First-principles data

vdW-DF2 predicts that gold replacing zinc (Au_Zn) in tetragonal Rh2NiZn4 in I4/mmm, tetragonal (substituted fraction x = 1/16) has a near-Fermi-level density of states (DOS, window half-width ≈ 0.4 eV) of 0.315 states/eV per atom.
DFT-LDA gives the (010) surface of Y2NiGe6 in Amm2 (7.9 Å film) (remark: doubtful) a near-Fermi-level density of states (DOS, window half-width ≈ 0.2 eV) of 0.425 states/eV per atom.
In the lab, undoped LiNbO3 (R3c) shows a band gap of 4.09 eV (UV absorption edge). r2SCAN meta-GGA gives iridium replacing lithium (Ir_Li) in ilmenite lithium metaniobate (substituted fraction x = 1/8) a theoretical largest energy gap near the Fermi level of 1.781 eV and a theoretical gap between the highest occupied and lowest unoccupied levels of 0.000 eV.
r2SCAN+SOC gives tetragonal BaBiS2F in P4/nmm, tetragonal an electron effective mass m* of 0.18 m₀.
DFT-LDA gives niobium replacing zinc (Nb_Zn) in stannite-type Cu2ZnSiTe4 (substituted fraction x = 1/4) (remark: doubtful: the moment doesn't fit the electron count, so bands are partly filled on this k-mesh) a net spin magnetisation per cell of 0.655 μ_B and a maximum local spin moment of 0.413 μ_B.
r2SCAN+D3(BJ) predicts that Bi substituting for Nb (next to 3 S and 3 Se) in Nb2Sn2S7Se in P3m1 (1 in 6) has a lattice parameter along the a axis of 3.608 Å, a lattice parameter c of 23.58 Å, a doped-site bond distance d_avg, averaged over the 6 nearest neighbours of 2.781 Å and a volume change per atom of 3.007 %.
DFT (PBEsol) gives monoclinic Al2Si2S5O in Cm, monoclinic a Voigt–Reuss–Hill shear modulus of 47.90 GPa, a Hill-averaged Young's modulus of 119.7 GPa, a frequency of the highest optical mode at Γ in the computed cell of 730.5 cm⁻¹, a formation energy referenced to the P-31m phases of AlSiO3 and AlSiS3 of 61.98 meV/atom, a Hill-averaged Poisson ratio of 0.250 and a polycrystalline longitudinal elastic wave velocity vl of 7.239 km s⁻¹.
rVV10 gives a (001) film of BaCaSn (about 10 Å thick, with Sr for the outermost Ba) an E_vac − E_VBM of 2.9 eV.
r2SCAN meta-GGA gives antimony replacing silicon (Sb_Si) in monoclinic Cu2CdSiSe2Te2 in C2, monoclinic (substituted fraction x = 1/5) a lattice parameter along the a axis of 8.468 Å, a lattice constant b of 11.49 Å, a lattice parameter c of 5.980 Å, a doped-site bond distance d_avg, averaged over the 4 nearest neighbours of 2.759 Å and a volume change per atom of 2.287 %.
r2SCAN+rVV10 predicts that a monoclinic W6Ag(110) slab in C2/m, monoclinic (8.1 Å thin film) (remark: doubtful: it includes the strain energy of another functional's geometry) has a surface energy γ of 3.8 J/m^2.
r2SCAN meta-GGA gives manganese replacing aluminum (Mn_Al) (site 2 of 3) in monoclinic Ga4Al3N7 in Cm, monoclinic (dopant: Mn, 11.1%) a net spin magnetisation per cell of 4 μ_B and a maximum local spin moment of 3.331 μ_B.
DFT (PBEsol) predicts that a monoclinic TaNi5(100) slab in C2/m, monoclinic (7.6 Å thin film) has a work function of 4.8 eV.